Compound; Space group; expt.; Functional; Cell volume per atom [Å3/atom]
KLiSe; P4/nmm; volume = 24.62 Å³/atom (diffraction); DFT (PBEsol); 23.8
Be6ZnS2Se5; R3m; -; r2SCAN meta-GGA; 17.2